| Formula | Symmetry | Case | Method | Remark | Work function φ [eV] | experimental value |
|---|---|---|---|---|---|---|
| YbAuIn2 | Cmcm | (001) surface, 7.5 Å film | r2SCAN meta-GGA | - | 4.1 | - |
| Ag6 Ca2 Zn1 | P-3m1 | (10-10) surface, 10.1 Å film | HSE12s | - | 3.2 | - |
| alpha-cobalt | P63/mmc | (0001) surface, 17.9 Å film | GGA-PBEsol | - | 5.1 | work function 5.1 eV (hcp, (0001) face, 300 K, photoemission) |
| CaBi | - | (10-10) film, about 13 Å thick, with Ba for the outermost Ca | r2SCAN meta-GGA | doubtful | 1.3 | - |